Calculated properties

According to SevenNet-l3i5 (machine-learned potential), InGa₄P₃Sb₂ in R3m has a shear modulus (Hill average) of 28.25 GPa, a Young's modulus (Hill average) of 72.42 GPa, an elastic constant C11 of 97.03 GPa, an elastic constant C12 of 37.42 GPa, an elastic constant C13 of 32.04 GPa and an elastic constant C33 of 100.3 GPa.
Measurements on MoSi2 (I4/mmm) find a formation enthalpy of -131.9 kJ/mol (298 K). At the rev-vdW-DF2 level, MoSi2 in P4/mmm (remark: doubtful: it includes the strain energy of another functional's geometry) shows a formation energy of 0.21 eV per atom.
Experiment gives RbTaO3 (C2/m) a volume of 16.53 Å³/atom (diffraction). According to r2SCAN meta-GGA, rubidium tantalate in R3̄ has a volume of 16.3 Å³ per atom.
At the AM05 level, BeCu2 in I4/mmm shows a resistivity times mean free path, ρλ (along c) of 8.734 10⁻¹⁶ Ω m².
According to HSE12, Y₂Rh₃Ge in R3̄m has a density of states within about 0.4 eV of the Fermi level of 0.374 states/eV per atom.
At the DFT (PBEsol) level, Mg₂Zn₃CdS₂Se₄ in P1 (-1.5% biaxial strain in the (100) plane) shows a calculated smallest direct gap of 1.733 eV.
According to r2SCAN meta-GGA, BaNiPF in P4/nmm (+0.8% biaxial strain in the (001) plane) has a volume of 18.9 Å³ per atom.
At the r2SCAN meta-GGA level, CdSiN2 in I-42d (+2.4% biaxial strain in the (001) plane) shows a static dielectric constant of 12.2.
At the SevenNet-l3i5 (machine-learned potential) level, SrAuGa2Sn in Imm2 shows a lowest optical phonon at the zone centre (negative if imaginary) of 35.99 cm⁻¹.
At the MEAM (force field) level, FeMn₄ in I4/m (remark: not the ground state) shows an elastic constant C44 of 62.42 GPa, a Poisson's ratio (Hill average) of 0.365, a longitudinal speed of sound in a polycrystal of 5.128 km/s, a transverse speed of sound in a polycrystal of 2.362 km/s and an elastic Debye temperature of 342.8 K.
At the DFT (PBEsol) level, Ga₂BAs₃ in I4̄m2 (-1.5% biaxial strain in the (001) plane) shows a calculated smallest direct gap of 0.529 eV.
According to SCAN+rVV10, Au₂HgSiS₃Te in Cm (+2.25% biaxial strain in the (001) plane) has a volume of 24.1 Å³ per atom.
At the HSE06 hybrid DFT level, NaSr₂AcTe₂Se₂ in P2/m (+3% uniaxial strain along [010]) shows a calculated smallest direct gap of 2.043 eV.
At the vdW-DF level, MgInIBrCl in Pmmm (remark: doubtful: the cell and its end members may not have kept one structure) shows an energy of mixing from MgInBr2Cl and MgInI2Cl in the P4/mmm structure of 4.974 meV/atom.
Experiment gives TiO2 (I41/amd) a highest zone-centre phonon of 639 cm⁻¹ (anatase, powder, Raman). At the DFT (PBEsol) level, anatase TiO2 in I41/amd (remark: without LO-TO splitting) shows a highest zone-center phonon of 620 cm⁻¹.
At the DFT (PBEsol) level, YPtZnAl₂ in I4mm shows a volume of 18.2 Å³ per atom.
According to DFT (PBEsol), InAlTe₃ in R32 has a bulk modulus of 53 GPa.
According to PET-MAD-S 1.6 (machine-learned potential), GeSi2 in Imm2 has a mean lattice thermal conductivity at 300 K of 81.11 W/(m K) and a mean lattice thermal conductivity at 300 K with a single isotope of each element of 91.00 W/(m K).
When unstrained YVO4 (I41/amd) is measured, the static permittivity is 11.03 (polycrystal, microwave TE01δ resonator). At the DFT (PBEsol) level, scheelite-type yttrium vanadate (-2% biaxial strain in the (100) plane) shows a static dielectric constant of 16.5.
In the lab, MoSe2 (P63/mmc) shows an electron mobility of 15 cm²/(V s) (298 K, n-type). According to PBEsol on HSE06 bands+SOC, 3R-molybdenum(IV) selenide (+1.5% uniaxial strain along [11-20]) has an electron mobility at 300 K (mean over directions) of 90.66 cm²/(V s), an electron mobility at 300 K (along the stress) of 115.7 cm²/(V s), an electron mobility at 300 K (across the stress, on average) of 78.16 cm²/(V s), a hole mobility at 300 K (mean over directions) of 201.4 cm²/(V s) and a hole mobility at 300 K (along the stress) of 267.1 cm²/(V s).
At the PET-MAD-S 1.6+D3(BJ) (machine-learned potential) level, BAl₂P₂As in P3m1 shows a volume of 18.1 Å³ per atom.
Experimentally, PbTe (Fm-3m) has a volume of 33.60 Å³/atom (diffraction). At the SevenNet-l3i5 (machine-learned potential) level, PbTe in P63/mmc shows a volume of 35.5 Å³ per atom.
Experimentally, LaAg3Al2 (P6/mmm) has a = 5.565, c = 4.521 Å (diffraction). At the r2SCAN meta-GGA level, LaAg₃Al₂ in P6/mmm shows a lattice constant a of 5.742 Å, a lattice constant c of 4.252 Å, a density of 7.065 g/cm³ and a mean distance to the nearest neighbour of 2.799 Å.
According to B1WC, InBiS in C2/m has a calculated band gap of 1.18 eV.